| Compound | Space group | Functional | Result | measured |
|---|---|---|---|---|
| CsHgN | C2/m | HSE06 | sizes of the largest moments within atomic spheres (N) 0.12 μB | - |
| Ca5 Cr1 N5 | Pbcm | HSE06 | sizes of the largest moments within atomic spheres (Cr) 0.81 μB | - |
| Cs1 I6 U1 | R-3 | HSE06 | sizes of the largest moments within atomic spheres (U) 1.40 μB | - |
| F6 Hg1 Mn1 | R-3 | HSE06 | sizes of the largest moments within atomic spheres (Mn) 2.54 μB | - |
| B1 Co3 O7 P1 | Cm | HSE06 | sizes of the largest moments within atomic spheres (Co) 2.62 μB | - |
| Cl2 Pa2 Rb3 Se5 | I4/mmm | HSE06 | sizes of the largest moments within atomic spheres (Pa) 0.51 μB | - |
| Ba2 Br2 Cu2 O11 Te4 | P-1 | HSE06 | sizes of the largest moments within atomic spheres (Cu) 0.75 μB | - |
| Ag2 Cl2 F1 | Cc | HSE06 | sizes of the largest moments within atomic spheres (Ag) 0.29 μB; sizes of the largest moments within atomic spheres (Cl) 0.22 μB | - |
| Ir2 O6 Y1 | P-31m | HSE06 | sizes of the largest moments within atomic spheres (Ir) 0.67 μB; sizes of the largest moments within atomic spheres (O) 0.17 μB | - |
| Ba4 Mn1 O12 Sn3 | Im-3m | HSE06 | sizes of the largest moments within atomic spheres (Mn) 2.75 μB | - |
| Sr2NiRuO6 | P4/mnc | HSE06 | sizes of the largest moments within atomic spheres (Ni) 1.72 μB; sizes of the largest moments within atomic spheres (Ru) 1.10 μB; sizes of the largest moments within atomic spheres (O) 0.21 μB | - |
| Na3 Ni1 O3 | P-1 | HSE06 | sizes of the largest moments within atomic spheres (Ni) 1.92 μB; sizes of the largest moments within atomic spheres (O) 0.33 μB | - |
| Ba2 Ir1 O4 | I41/acd | HSE06 | sizes of the largest moments within atomic spheres (Ir) 0.47 μB; sizes of the largest moments within atomic spheres (O) 0.13 μB | Ba2 Ir1 O4 (I4/mmm): ordered moment = 0.34 μB (for Ir, muon spin rotation) |
| Ba1 K2 O4 Os1 | I-4m2 | HSE06 | sizes of the largest moments within atomic spheres (Os) 0.83 μB; sizes of the largest moments within atomic spheres (O) 0.14 μB | - |
| In1 Ir1 O8 Sc2 | Cmmm | HSE06 | sizes of the largest moments within atomic spheres (Ir) 0.81 μB; sizes of the largest moments within atomic spheres (O) 0.23 μB | - |
| Cs2 F6 Li2 Ni1 | C2/m | HSE06 | sizes of the largest moments within atomic spheres (Ni) 1.77 μB | - |
| Sr2CaBiO6 | P21/c | HSE06 | sizes of the largest moments within atomic spheres (O) 0.25 μB | - |
| Mn1 O5 Ti2 | Cmcm | HSE06 | sizes of the largest moments within atomic spheres (Mn) 4.09 μB | - |
| Ba4 La1 O15 Ti5 | C2/m | HSE06 | sizes of the largest moments within atomic spheres (Ti) 0.16 μB | - |
| Ca1 Ce1 Cl6 Na1 | P-31c | HSE06 | sizes of the largest moments within atomic spheres (Ce) 0.98 μB | - |
| Ag2 Cl6 Mo1 Tl1 | R-3 | HSE06 | sizes of the largest moments within atomic spheres (Mo) 2.13 μB | - |
| Ag3 Ir2 Li1 O6 | C2/m | HSE06 | sizes of the largest moments within atomic spheres (Ir) 0.51 μB | - |
| SrCo2(HAsO4)(AsO4)(OH)·H2O | P21/c | HSE06 | sizes of the largest moments within atomic spheres (Co) 2.64 μB | - |
| Bi2ZnFeO6 | R3 | HSE06 | sizes of the largest moments within atomic spheres (Fe) 3.95 μB; sizes of the largest moments within atomic spheres (O) 0.25 μB; sizes of the largest moments within atomic spheres (Bi) 0.10 μB | - |